First-principles data

BEEF-vdW gives GaAlAsSb in P-4m2 a calculated largest Eg near the Fermi energy of 0.525 eV and a calculated E_gap (HOMO-LUMO) of 0.525 eV.
optPBE-vdW predicts that Zn substituting for In in CaInCl3 in Cmcm (1 in 6) (remark: doubtful) has a calculated largest Eg near the Fermi energy of 1.497 eV.
r2SCANh predicts that an O atom occupying a Se lattice site in Sb2S2Se in R3m (substitution level 1/7) has a calculated largest Eg near the Fermi energy of 1.017 eV and a calculated E_gap (HOMO-LUMO) of 1.017 eV. As measured, Sb2S2Se (alloy, Pnma) has a band gap of 1.42 eV (film, optical transmission).
HSE gives a Cu atom occupying a Cd lattice site (next to 4 Se) in Mg2Cd2Se3Te in Cm (substitution level 1/8) a calculated largest Eg near the Fermi energy of 1.575 eV, a M_tot per cell of 1 μ_B and a largest local magnetic moment (spin contribution) of 0.256 μ_B.
HSE gives Ra2ZnTeO6 in Fm-3m a calculated largest Eg near the Fermi energy of 2.202 eV and a calculated E_gap (HOMO-LUMO) of 2.202 eV.
r²SCAN predicts that a neutral S monovacancy in Cs2Pt3S4 in Fmmm (36 atoms per supercell) has a calculated largest Eg near the Fermi energy of 1.503 eV and a calculated E_gap (HOMO-LUMO) of 1.503 eV.
r2SCAN+rVV10 gives a P atom occupying an As lattice site in BaGe2As2 in P4_2mc (P doping level: 6.25%) a calculated largest Eg near the Fermi energy of 0.413 eV and a calculated E_gap (HOMO-LUMO) of 0.413 eV.
LAK predicts that a neutral Ag vacancy in NaAg3HfS4 in P-43m (36-atom cell) has a calculated largest Eg near the Fermi energy of 2.058 eV and a calculated E_gap (HOMO-LUMO) of 0.000 eV.
GGA-PBEsol gives a neutral K vacancy in KTlSe2 in I4/mcm (32-atom cell) a calculated largest Eg near the Fermi energy of 1.047 eV and a calculated E_gap (HOMO-LUMO) of 0.000 eV.
r²SCAN predicts that Bi substituting for Si (site 1 of 2) in Y2Si2O7 in P21/m (1 in 8) has a calculated largest Eg near the Fermi energy of 3.643 eV and a calculated E_gap (HOMO-LUMO) of 1.004 eV.
HSE gives a neutral Ga interstitial in GaBP2 in Pmc21 (32-atom cell) a calculated largest Eg near the Fermi energy of 0.496 eV, a calculated E_gap (HOMO-LUMO) of 0.496 eV, a M_tot per cell of 1 μ_B and a largest local magnetic moment (spin contribution) of 0.099 μ_B.
HSE predicts that an As atom occupying a C lattice site in Y2CS in P6_3/mmc (substitution level 1/8) has a calculated largest Eg near the Fermi energy of 0.480 eV and a calculated E_gap (HOMO-LUMO) of 0.000 eV.
DD-RSH-CAM+SOC predicts that Ba substituting for Sr (site 1 of 2) in Sr2CrN3 in P-1 (1 in 12) has a calculated largest Eg near the Fermi energy of 2.768 eV and a calculated E_gap (HOMO-LUMO) of 2.768 eV.
TASK gives a neutral native O interstitial in CdTiTeO6 in P312 (27 atoms per supercell) a calculated largest Eg near the Fermi energy of 2.888 eV and a calculated E_gap (HOMO-LUMO) of 2.888 eV.
HSE gives a Pd atom occupying a Cu lattice site in stannite-type Cu2HgSiTe4 (Pd doping level: 12.5%) a calculated largest Eg near the Fermi energy of 0.516 eV and a calculated E_gap (HOMO-LUMO) of 0.000 eV.
HSE gives Ga5Al2PAs6 in I-4m2 a calculated largest Eg near the Fermi energy of 1.665 eV and a calculated E_gap (HOMO-LUMO) of 1.665 eV.
HSE predicts that a neutral interstitial H atom in Y2MnNiO6 in C2/m (40 atoms per supercell) has a calculated largest Eg near the Fermi energy of 2.483 eV, a calculated E_gap (HOMO-LUMO) of 2.483 eV, a M_tot per cell of 21 μ_B and a largest local magnetic moment (spin contribution) of 2.836 μ_B. Experimentally, undoped Y2MnNiO6 (monoclinic B-site ordered double perovskite, P21/c) has a band gap of 1.68 eV (ceramic, UV-visible absorption).
HSE gives Ca2MgO3 in P-3m1 a calculated largest Eg near the Fermi energy of 5.731 eV and a calculated E_gap (HOMO-LUMO) of 5.731 eV.
PBE0 predicts that a neutral As monovacancy (site 1 of 3) in Ga3NAs2 in Pmm2 (24 atoms per supercell) has a calculated largest Eg near the Fermi energy of 0.243 eV and a calculated E_gap (HOMO-LUMO) of 0.000 eV.
HSE predicts that a Zn atom occupying a Mg lattice site in BaMgF4 in Cmc2_1 (substitution level 1/4) has a calculated largest Eg near the Fermi energy of 8.374 eV and a calculated E_gap (HOMO-LUMO) of 8.374 eV. In experiments on undoped BaMgF4 (Cmc21), the optical gap is 9.5 eV (absorption onset from transmission and excitation spectra).
LC-ωPBE predicts that Ga4Al3As6Sb in R3m has a calculated largest Eg near the Fermi energy of 5.139 eV and a calculated E_gap (HOMO-LUMO) of 5.139 eV.
r²SCAN gives MgHgTe2 in Pmn21 a calculated largest Eg near the Fermi energy of 0.955 eV and a calculated E_gap (HOMO-LUMO) of 0.955 eV.
HSE predicts that an I atom occupying a Se lattice site in ScAsSe in Pnma (substitution level 1/8) has a calculated largest Eg near the Fermi energy of 0.297 eV and a calculated E_gap (HOMO-LUMO) of 0.000 eV.
HSE gives rhombohedral AlF3 a calculated largest Eg near the Fermi energy of 10.25 eV and a calculated E_gap (HOMO-LUMO) of 10.25 eV. Measurements on AlF3 (R-3c) find a band gap of 11.0 eV (approximate value).
HSE gives a neutral Bi monovacancy in SrAgBiSe3 in P2_1/m (24 atoms per supercell) a calculated largest Eg near the Fermi energy of 1.963 eV and a calculated E_gap (HOMO-LUMO) of 0.000 eV.
HSE predicts that KGeO6I in P312 has a calculated largest Eg near the Fermi energy of 4.787 eV and a calculated E_gap (HOMO-LUMO) of 4.787 eV.
r2SCAN+D3(BJ)-ATM+SOC gives a neutral Ge-on-Sn antisite (site 2 of 2) in Sn2GeS3Se3 in P3m1 (36-atom cell) a calculated largest Eg near the Fermi energy of 0.323 eV and a calculated E_gap (HOMO-LUMO) of 0.323 eV.
HISS gives K4HClBr2 in P2/m a calculated largest Eg near the Fermi energy of 5.231 eV and a calculated E_gap (HOMO-LUMO) of 5.231 eV.
HSE06+SOC predicts that a B atom occupying a Si lattice site in Hf2ZrSiC4 in P3m1 (substitution level 1/4) has a calculated largest Eg near the Fermi energy of 0.717 eV, a calculated E_gap (HOMO-LUMO) of 0.717 eV, a M_tot per cell of 0.999 μ_B, a largest local magnetic moment (spin contribution) of 0.298 μ_B and a largest single-atom μ_orb (magnitude) of 0.001 μ_B.
r²SCAN predicts that GaAl2As2Sb in P1 has a calculated largest Eg near the Fermi energy of 0.488 eV and a calculated E_gap (HOMO-LUMO) of 0.488 eV.
r2SCAN0 predicts that Sc11Ti2Cu13O26 in P-1 (near configuration) (remark: doubtful) has a calculated largest Eg near the Fermi energy of 3.549 eV.
HSE predicts that a neutral Br monovacancy (site 1 of 2) in Cs2NbSBr5 in I4mm (36 atoms per supercell) has a calculated largest Eg near the Fermi energy of 1.752 eV, a calculated E_gap (HOMO-LUMO) of 0.599 eV, a M_tot per cell of 1 μ_B and a largest local magnetic moment (spin contribution) of 0.808 μ_B.